Simulation summary

Formula, Symmetry, Case, Method, Remark, Calculated band gap [eV], observed
Al4P3As, R3m, -2% uniaxial strain along [1-100], GGA-PBE, -, 1.1, -
SiCO4, P2_1, -2.4% biaxial strain parallel to (001), HSE06@PBE, -, 8.5, -
CdZnS2, P3m1, "(11-20) biaxial strain, ε∥ = -3%, ε⊥ = 0", GGA-PBEsol, -, 1.5, -
ZnTe, F-43m, -, GW (G0W0 from PBEsol), -, 1.9, "band gap 2.25 eV (cubic, 300 K)"
GeSi3, Pmm2, at 4 GPa, HSE, -, 1.0, -
Nb4Pt3P8, P-4m2, -, BLYP, -, 0.0, -
Ga3AlO6, Cm, -, GW (G0W0 from PBEsol), -, 4.4, "Al0.5Ga1.5O3 (alloy, monoclinic beta, C2/m): band gap 5.15 eV (film, XPS energy loss onset)"
TlGaSeTe, Fmmm, -, GGA-PBEsol, -, 0.2, -
GaAl4As5, R3m, using the GaAl4P5 cell parameters, HSE, -, 1.8, -
WPtS4, P2/m, using the WPtSe4 cell parameters, rVV10, -, 0.0, -
HfPtSe2Te2, P3m1, -, SCAN, doubtful: the gap is so narrow that the bands may be crossed or inverted, 0.0, -
O3-NaCoO2, R-3m, "-4.5% uniaxial strain along [0001], other dimensions held", LDA, -, 0.7, -
Sr3CdIrO6, R-3c, -0.8% biaxial strain parallel to (0001), LDA, -, 0.0, -
LiNbS3, R3c, -4.5% biaxial strain parallel to (0001), PBE0@PBE, -, 2.2, -
ScInN2, R-3m, -, PBE0, -, 2.9, -
K2SbNbO6, Fm-3m, -, HSE06@PBE, -, 3.9, -
GeSi4, R3m, -, HSE, -, 1.1, "Si0.8Ge0.2 (alloy, amorphous): optical gap 1.62 eV (film, hydrogenated (a-Si1-xGex:H), glow discharge)"
InNbO4, P-4m2, at 4 GPa, PBE0@PBE, -, 4.7, -
SrSnS3, R3m, -, HSE06@PBE, -, 0.7, -
Pb4S2SeTe, Pm, "(100) biaxial strain, ε∥ = +2.25%, ε⊥ = 0", PBE0@PBE, -, 1.2, -
SrAg4Bi2, R-3m, -, revPBE, -, 0.0, -
RuIrO4, P2_1/c, -3% biaxial strain parallel to (001), vdW-DF, -, 0.0, -
ZrS2, Fm-3m, -, r²SCAN, doubtful: the gap is so narrow that the bands may be crossed or inverted, 0.1, ZrS2 (P-3m1): band gap 1.82 eV
wurtzite AlN, P63mc, +1% uniaxial strain along [11-20], HSE06@PBE, -, 5.3, "unstrained AlN (wurtzite, P63mc): band gap 6.1 eV (0 K)"
RuCoNi2Si8, P4/mmm, -, r²SCAN, -, 0.0, -
Pd3Sn, P-6m2, +2.4% biaxial strain parallel to (0001), GGA-PBEsol, -, 0.0, -
ThO2, Pnma, -, HSEsol, -, 5.0, "ThO2 (fluorite (cubic), Fm-3m): band gap 5.4 eV (single crystal, spectroscopic ellipsometry)"
TaTiCN, P4/mmm, +5.4% shear strain between [001] and [100], TPSS, -, 0.0, -
SnSi4C5, R3m, -, GFN1-xTB (tight binding), -, 2.0, -
GeSi5N8, Pm, -1.2% biaxial strain in the (001) plane, HSE06@PBE, -, 5.6, -
NbW2Si6, Fmmm, -, LDA, -, 0.0, -
HgZn2S3, P6_3mc, -, PBE0@PBE, -, 2.3, -